## trigonal barium nickel tantalate (P-3m1)
BLYP results
lattice constant a: 5.870 Å
lattice constant c: 7.224 Å
measured: a = 5.755, c = 7.075 Å (1:2 ordered hexagonal perovskite)

## orthorhombic cesium lead tribromide
BLYP results
lattice constant a: 8.704 Å
lattice constant b: 12.128 Å
lattice constant c: 8.481 Å
measured: a = 5.874 Å (perovskite, on the paper's own axes)

## LaCuOSe (P4/nmm)
r2SCAN+D3 results
lattice constant a: 4.038 Å
lattice constant c: 8.730 Å
measured: a = 4.066, c = 8.812 Å

## monoclinic K3Cr2P3S12 (P2_1/c)
hybrid DFT (HSE06) results
remark: it relaxed far from the starting structure
lattice constant a: 10.025 Å
lattice constant b: 12.767 Å
lattice constant c: 19.482 Å
cell angle β: 113.54 degrees

## Cs3Sb2I9 (P-3m1)
r2SCAN+D4 results
lattice constant a: 8.469 Å
lattice constant c: 10.443 Å
measured: a = 8.407, c = 10.399 Å (layered polymorph, 300 K, powder XRD)

## beta-digallium triselenide
RPBE results
lattice constant a: 6.950 Å
lattice constant b: 12.310 Å
lattice constant c: 6.872 Å
cell angle β: 108.29 degrees
measured: a = 6.661, b = 11.652, c = 6.649 Å (X-ray powder diffraction, on the paper's own axes)

## Er3Al5O12 (Ia-3d)
LAK results
lattice constant a: 12.005 Å
measured: a = 11.971 Å (102 K, diffraction)

## AlB2-type tantalum diboride (P6/mmm)
DFT (r2SCAN) results
lattice constant a: 3.092 Å
lattice constant c: 3.308 Å
measured: a = 3.078, c = 3.265 Å (AlB2 type)

## spinel ZnCr2Se4
AM05 results
lattice constant a: 10.432 Å
measured: a = 10.44 Å (spinel)

## Li2In2SiSe6 (Cc)
DFT (PBEsol) results
lattice constant a: 12.610 Å
lattice constant b: 7.354 Å
lattice constant c: 12.563 Å
cell angle β: 110.11 degrees
measured: a = 12.621, b = 7.379, c = 12.58 Å (single crystal, 296 K, single-crystal diffraction, on the paper's own axes)

## Heusler Pd2HfAl (Fm-3m)
r2SCAN+D3 results
lattice constant a: 6.354 Å
measured: a = 6.376 Å (L2_1 Heusler, polycrystal, powder XRD)

## trigonal ZrSeS (P3m1)
DFT (PBEsol) results
lattice constant a: 3.682 Å
lattice constant c: 6.025 Å

## orthorhombic CsPbI2Br (Pnma)
AM05 results
lattice constant a: 9.002 Å
lattice constant b: 11.707 Å
lattice constant c: 8.694 Å

## manganese(II) titanate-I
HSEsol results
lattice constant a: 5.082 Å
lattice constant c: 14.139 Å
measured: a = 5.137 Å (ilmenite, 298 K)

## NaYTe4O10 (P42/nbc)
RPBE results
lattice constant a: 9.307 Å
lattice constant c: 13.825 Å
measured: a = 8.934, c = 13.485 Å (298 K, diffraction)

## defect chalcopyrite cadmium indium telluride
revPBE results
lattice constant a: 6.524 Å
lattice constant c: 12.865 Å
measured: a = 6.205, c = 12.401 Å (X-ray diffraction)

## MgFe2O4 (Imma)
LAK results
lattice constant a: 5.937 Å
lattice constant b: 5.956 Å
lattice constant c: 8.383 Å

## tetragonal terbium tetraboride (P4/mbm)
DFT (PBE) results
lattice constant a: 7.117 Å
lattice constant c: 4.032 Å
measured: a = 7.119, c = 4.029 Å (295 K, synchrotron powder XRD)

## L12 HfRh3
revPBE+D3 results
lattice constant a: 3.892 Å
measured: a = 3.916 Å (Cu3Au type)

## cubic BST50 (Fm-3m)
BEEF-vdW results
lattice constant a: 7.987 Å

## CsCl-type thallium(I) iodide
OFR2 results
lattice constant a: 4.164 Å
measured: a = 4.2 Å (CsCl type, 298 K)

## antifluorite diberyllium boride (Fm-3m)
revPBE+D3 results
lattice constant a: 4.467 Å
measured: a = 4.661 Å (fluorite type)

## monoclinic PbCu2O2 (C2/c)
rVV10 results
lattice constant a: 8.273 Å
lattice constant b: 8.438 Å
lattice constant c: 6.145 Å
cell angle β: 132.66 degrees
measured: a = 8.223, b = 8.289, c = 6.015 Å (diffraction, on the paper's own axes)

## perovskite neodymium scandate
vdW-DF2 results
lattice constant a: 5.922 Å
lattice constant b: 8.188 Å
lattice constant c: 5.690 Å
measured: a = 5.776, b = 8.003, c = 5.576 Å (orthorhombic perovskite, Pnma setting, powder X-ray diffraction, on the paper's own axes)